Simulation summary

AM05 run on MnCo3 in P63/mmc finished: mean density of states in a window of roughly ±0.2 eV centred on EF = 1.666 states/eV per atom, spin polarization P close to the Fermi level = 35.22 %, largest on-site spin moment = 0.576 μ_B [experiment: Co0.75Mn0.25 (alloy, Fm-3m): ordered moment = 0.6 μB (for Co, average moment)]
LAK run on NaBaAgHfS4 in P-42c finished: median optical transition energy = 6.341 eV
DFT (PBEsol) run on beta-Li3N in P63/mmc, +3% shear strain between [11-20] and [1-100] finished: me* = 0.33 m_e
MEAM (force field) run on PtCu in Pm-3m finished: energy difference ΔE with respect to the Pmmn phase = 139.7 meV/atom
r2SCAN+SOC run on Sc3Cu2Zn in P4/mmm finished: atomic volume = 17.5 Å3/atom
WC run on Ba3Ag2Bi4 in C2/m, on the lattice of Ba3Ag2Sb4 (remark: doubtful: a control may not isolate what it is meant to, or may not be quite as described) finished: mean density of states in a window of roughly ±0.2 eV centred on EF = 0.230 states/eV per atom
rev-vdW-DF2 run on C10H6As4O4 in Fmmm, (001) biaxial strain, ε = +1.2% finished: mean density of states in a window of roughly ±0.4 eV centred on EF = 0.060 states/eV per atom
r2SCAN+D3(BJ) run on W2As2Se in R-3m finished: mean density of states in a window of roughly ±0.2 eV centred on EF = 0.432 states/eV per atom
rMS-RPBEl run on PtPd2Tl in P4/mmm finished: atomic volume = 16.5 Å3/atom
r2SCANh run on Cd2Hg3Se2TeS2 in Pm, pressure: 3 GPa finished: theoretical band gap Eg = 0.55 eV
DFT (PBEsol) run on CaLaRu4Ge4 in P4/mmm finished: C33 = 168.6 GPa, C44 = 52.12 GPa, Voigt-Reuss-Hill Poisson ratio ν_VRH = 0.298, vL (polycrystal) = 4.979 km/s, polycrystalline transverse sound velocity = 2.671 km/s, elastic-constant Debye temperature TD = 338.4 K
PET-OMat-S (machine-learned potential) run on ZrVCu2Ga4 in P4mm, -3% uniaxial deformation along [100] finished: atomic volume = 15.5 Å3/atom
SevenNet-l3i5 (machine-learned potential) run on Y3TaCo8 in R3m finished: formation enthalpy = -0.16 eV/atom
DFT (r2SCAN) run on ZrW3CrN5 in R3m finished: calculated density = 12.35 g/cm^3, average nearest-neighbor distance ⟨dNN⟩ = 2.149 Å, lattice parameter along the a axis = 2.949 Å, cell length c = 40.97 Å, average distance from the W site to its 6 nearest neighbors = 2.195 Å
r2SCAN+D3(BJ) run on C16H6Cl2N4 in P21/c, pressure: 1 GPa (remark: doubtful: the cell may not be fully relaxed) finished: cell length c = 8.845 Å
DFT (PBEsol) run on LaMnNP in P4/nmm finished: frequency of the lowest Γ-point optical mode (negative values denote imaginary frequencies) = 111.6 cm^-1
vdW-DF3-opt2 run on TiWNi2Si2 in P21/m, at 5 GPa finished: mean density of states in a window of roughly ±0.4 eV centred on EF = 0.614 states/eV per atom
MS-PBEl run on Ti4FeRh in P4/mmm, -1.5% uniaxial strain along [110] finished: atomic volume = 14.7 Å3/atom
BEEF-vdW run on Cr3WTi2C6 in C2/m, -1.5% uniaxial deformation along [010] finished: mean density of states in a window of roughly ±0.4 eV centred on EF = 0.579 states/eV per atom, spin polarization P close to the Fermi level = 38.42 %, largest on-site spin moment = 1.699 μ_B, strain-induced change in total energy = 2.368 meV/atom, uniaxial stress (+ tensile, − compressive) = -4.951 GPa
mBEEF run on Ba2CoB2O6 in R-3m finished: magnetic moment = 0.27 μB/atom
r2SCAN-L run on Si5S6 in C2/m (remark: doubtful: it includes the strain energy of another functional's geometry) finished: formation enthalpy = -0.07 eV/atom
DFT (r2SCAN) run on Eu2Zn7Al in P-4m2, +2% [110] uniaxial strain, lateral dimensions fixed finished: spin polarization P close to the Fermi level = 47.05 %, largest on-site spin moment = 6.847 μ_B, strain-induced change in total energy = 2.111 meV/atom, uniaxial stress (+ tensile, − compressive) = 1.742 GPa
DFT (r2SCAN) run on MoWO6 in P4mm, -1.6% uniaxial deformation along [110] finished: atomic volume = 14.0 Å3/atom
hybrid DFT (HSE06) run on InGeP in P3m1, (0001) biaxial strain, ε = -1.5% finished: εzz (z normal to the (0001) plane) = 0.727 %
hybrid DFT (HSE06) run on LuCuCoP2 in I-4m2 finished: mean density of states in a window of roughly ±0.2 eV centred on EF = 0.198 states/eV per atom
DFT (PBEsol) run on Hf3Ta2WN6 in P3m1 finished: atomic volume = 10.8 Å3/atom
MACE-MPA-0 (machine-learned potential) run on Ta2Si3 in C2/m finished: formation enthalpy = -0.30 eV/atom
DFT (r2SCAN) run on Ge3PbC4 in Pm finished: mean density of states in a window of roughly ±0.2 eV centred on EF = 0.257 states/eV per atom
DFT-LDA run on Mg4Ge3Se5Te2 in R3m, (0001) biaxial strain, ε = -2% finished: theoretical Eg^dir = 0.989 eV
PBEsol+D3(BJ) run on Sr3Al2O6 in I4/mmm, +2.4% biaxial strain in the (100) plane, other dimensions held finished: mh* (harmonic average over directions) = 1.067 m_e
DFT (r2SCAN) run on Ti2Ru2CoCuAl2 in P-4m2, P-4m2 chemical order, 33% hetero-pairs finished: mean density of states in a window of roughly ±0.4 eV centred on EF = 0.363 states/eV per atom
DFT (PBEsol) run on HfTi4N5 in Immm finished: atomic volume = 9.8 Å3/atom